Simulation summary

* CaGe(BO<sub>3</sub>)<sub>2</sub> (space group R-3): HSE06 average volume per atom 10.0 Å³ per atom
* HgAu<sub>2</sub>O(CO<sub>3</sub>) (space group P1): r2SCAN+rVV10 net magnetic moment μ 0.00 μB/atom
* LiTiO<sub>2</sub>F (space group C2/m): r2SCAN+rVV10 compression modulus 93 GPa
* ordered SrSmGa<sub>0.75</sub>Al<sub>0.25</sub>O<sub>4</sub> (space group Cm): r2SCAN energy separation between the highest and second-highest valence bands at the VBM k-point 0.15 eV
* Pm<sub>2</sub>Ti<sub>2</sub>O<sub>7</sub> (space group P2<sub>1</sub>): r2SCAN (remark: 4f moments left out) net magnetic moment μ 0.00 μB/atom
* Ba<sub>2</sub>SrTeO<sub>6</sub> (space group I4/m): G0W0 from r2SCAN theoretical QP gap at the G0W0 level 6.18 eV
* Fe<sub>3</sub>Ga<sub>2</sub>(10-11) surface (space group R-3m): r2SCAN γ<sub>surf</sub> 1.63 J/m2
* TlCu<sub>15</sub>ZnBe<sub>7</sub>Ge<sub>8</sub>Te<sub>32</sub> (space group P1): HSEsol theoretical bandgap 0.35 eV
* ScFe3Si2 (space group P6/mmm), (21-31) surface: r2SCAN electron work function 4.06 eV
* ZnBe<sub>3</sub>Te<sub>4</sub> (space group P-43m): HSE06 theoretical bandgap 2.70 eV
* TlAgCd2Se4 (space group I-4), (110) surface: r2SCAN γ<sub>surf</sub> 0.37 J/m2
* tetragonal Mn<sub>3</sub>Ge: r2SCAN net magnetic moment μ 0.29 μB/atom; vs expt.: saturation moment per atom 0.23 μB (D0_22, 298 K, composition Mn3.4Ge)
* CsY<sub>3</sub>F<sub>10</sub> (space group Fm-3m): DD-r2SCANH with spin-orbit coupling theoretical bandgap 12.08 eV
* Mo<sub>2</sub>GaN (space group Cmcm): r2SCAN calculated density 9.09 g/cc, signed distance to the hull of all other phases (positive above) 185 meV per atom, E<sub>coh</sub> per atom 4.92 eV per atom, density of states at the Fermi energy 0.45 per eV per atom
* Cs2SiAs2 (space group Ibam), (010) surface: r2SCAN+rVV10 (remark: about 0.5 eV less on a face of like energy) VBM depth below vacuum (semi-local functional) 2.12 eV, electron affinity E<sub>ea</sub> calculated with a semilocal XC functional 0.74 eV
* Ca2WH6 (space group R-3m): r2SCAN calculated density 4.36 g/cc, signed distance to the hull of all other phases (positive above) 123 meV per atom, E<sub>coh</sub> per atom 3.23 eV per atom
* cadmium orthotellurate (space group R-3): the study of doping limits (r2SCAN, against HSE06's band edges) VBM-referenced Fermi energy at the hole-doping limit 0.86 eV, n-type doping limit below the CBM -1.27 eV
* ordered Ba<sub>0.75</sub>Sr<sub>0.25</sub>HfO<sub>3</sub> (space group I4/mmm): r2SCAN rigidity modulus 103 GPa, E-modulus 256 GPa
* CoGa<sub>3</sub>(BO<sub>3</sub>)<sub>4</sub> (space group R32): r2SCAN compression modulus 221 GPa
* Li<sub>3</sub>CuGa<sub>4</sub>S<sub>8</sub>(100) surface (space group P-4): r2SCAN γ<sub>surf</sub> 0.76 J/m2
* NiPd<sub>2</sub>GaSi<sub>2</sub> (space group Pnma): r2SCAN net magnetic moment μ 0.00 μB/atom
* alpha-yttrium, NM calculation: r2SCAN calculated density 4.41 g/cc, E<sub>coh</sub> per atom 4.08 eV per atom, density of states at the Fermi energy 1.822 per eV per atom; vs expt.: Y (P63/mmc): density 4469 kg/m³, or 4.469 g/cm³ (293 K), cohesive energy 423 kJ/mol (enthalpy of atomization)
* NaCaCuSi (space group Pmmn): r2SCAN net magnetic moment μ 0.00 μB/atom
* molybdenum(VI) oxide (space group Pna2<sub>1</sub>): r2SCAN+U average volume per atom 14.2 Å³ per atom; vs expt.: MoO3 (Pnma): volume 12.69 Å³/atom (diffraction)
* NaCaScWO6 (space group P21): r2SCAN+U calculated density 5.44 g/cc, signed distance to the hull of all other phases (positive above) -6 meV per atom
* TiSe<sub>5</sub>(041) surface (space group Cmcm): r2SCAN+rVV10 γ<sub>surf</sub> 0.25 J/m2
* In<sub>3</sub>Al<sub>3</sub>SiS<sub>8</sub> (space group P222): a learned potential, on slabs that it relaxed and DFT didn't area-weighted surface energy of the Wulff shape (MLIP-relaxed slabs, no DFT relaxation) 0.31 J/m2, area fraction of the dominant facet family in the Wulff shape (MLIP-relaxed slabs, no DFT relaxation) 62 %, equilibrium morphology flatness from MLFF-optimised slabs without DFT re-optimisation 1.21, elongation of the equilibrium crystal shape from slabs relaxed with a machine-learned potential rather than DFT 3.68, ECS sphericity from MLFF-relaxed slabs without DFT relaxation 0.74
* Pt<sub>3</sub>In<sub>2</sub> (space group Pnma), neutral Pt monovacancy, Pt-rich regime: r2SCAN formation energy 0.35 eV
* HfNb<sub>2</sub>O<sub>6</sub>(100) surface (space group P4<sub>2</sub>/mnm): r2SCAN ionization potential (IP) 4.78 eV
* Ga<sub>6</sub>SnO<sub>10</sub>F<sub>2</sub> (space group C2/m): G0W0 from r2SCAN theoretical QP gap at the G0W0 level 4.62 eV
* VW4Bi (space group P4/nmm): r2SCAN (remark: the magnetic order is undecided) net magnetic moment μ 0.23 μB/atom
* LiGaZrSn<sub>2</sub>Ta<sub>2</sub>O<sub>13</sub> (space group C222<sub>1</sub>): r2SCAN ε<sub>STH</sub> − ε<sub>VBM</sub> 1.80 eV, hole self-trapping energy 0.53 eV